WC run on Ti2PtPdGa2 [P-6m2, no. 187], at 4 GPa finished: calculated E_g = 0.00 eV
DFT (LDA) run on Al3P2Sb [I-4m2, no. 119], -2% isotropic strain within the (001) plane finished: mean atomic volume = 22.1 Å3/atom
DFT-r2SCAN run on Sc2GeTe4 [C2/m, no. 12] (remark: without LO-TO splitting) finished: highest Γ-point phonon frequency = 243 cm-1
DFT-r2SCAN run on TiWCoCu [Pmmm, no. 47], under uniaxial strain of +2% in the [001] direction, other dimensions fixed (remark: without LO-TO splitting) finished: highest Γ-point phonon frequency = 323 cm-1
MACE-MPA-0 (machine-learned potential) run on Ni2AgZn [P4/mmm] (remark: doubtful: it relaxed to a cell whose proportions differ from the given one's by over 8%; without LO-TO splitting) finished: highest Γ-point phonon frequency = 214 cm-1
rev-vdW-DF2 run on SrSeS [Cmcm, no. 63] (remark: doubtful: two programs disagree under rev-vdW-DF2) finished: m_e* = 0.44 m₀
DFT-PBEsol run on Zn2SnO4 [I-42m, no. 121] finished: E_f = -1.39 eV atom⁻¹
DFT-PBEsol run on SrCdOTe [Cmc2_1, no. 36] finished: polycrystalline shear wave velocity = 1.780 km s⁻¹, Debye characteristic temperature from elastic data = 201.3 K
DFT-HSE06 run on CaRhO6Cl [P312, no. 149] finished: calculated E_g = 2.46 eV
MACE-MPA-0 (machine-learned potential) run on Tl4SbAsBi2 [I-4, no. 82] finished: C44 = 6.83 GPa, Poisson's ratio (Voigt–Reuss–Hill average) = 0.406, polycrystalline longitudinal sound velocity = 2.215 km s⁻¹, polycrystalline shear wave velocity = 0.883 km s⁻¹, Debye characteristic temperature from elastic data = 88.43 K
DFT-HSE06 run on Ti3Pt2Ga [P4/mmm, no. 123] finished: calculated E_g = 0.00 eV
DFT-PBEsol run on SrCoRuGe2 [I-4m2, no. 119] finished: mean atomic volume = 17.9 Å3/atom
DFT (LDA) run on Al4P2AsSb [Amm2] finished: E_f = -0.41 eV atom⁻¹
optB88-vdW run on Al3Ru2 [P-3m1, no. 164] finished: calculated E_g = 0.00 eV
DFT-r2SCAN run on KSbTe2 [C2/c, no. 15] finished: m_e* = 0.40 m₀
DFT-PBEsol run on TiAl2 [Cmmm, no. 65], -1% isotropic strain within the (100) plane (remark: without LO-TO splitting) finished: highest Γ-point phonon frequency = 368 cm-1
LDA+U run on Zn6SnO8 [Fm-3m, no. 225] finished: calculated E_g = 1.91 eV
MACE-MPA-0 (machine-learned potential) run on In2PBi [P3m1, no. 156] finished: mean atomic volume = 32.5 Å3/atom
DFT-r2SCAN run on TaNbWMo3 [Pm], on the lattice of TaNbWRu3 finished: electron-phonon interaction constant lambda = 0.274, average distance an electron travels between collisions at 300 K = 17.68 nm
DFT-r2SCAN run on HfRh [Pmma, no. 51] finished: mean atomic volume = 17.2 Å3/atom; vs experiment: HfRh (Pm-3m): volume = 16.80 Å³/atom (diffraction)
DFT-PBEsol run on KBaV2O6 [Fm-3m, no. 225] finished: mean atomic volume = 11.3 Å3/atom
MS0 run on BaPdGe3 [I4mm, no. 107], ε_[110] = -3%, uniaxial finished: mean atomic volume = 21.2 Å3/atom
PET-MAD-S 1.6 (machine-learned potential) run on NiAs-type ScTe [P63/mmc], +1% uniaxial strain along [1-100] finished: lowest optical phonon frequency at Γ (imaginary shown as negative) = 118.3 cm-1
HSE12 run on Cu4P [I4/m, no. 87], keeping the Cu4As lattice finished: calculated E_g = 0.00 eV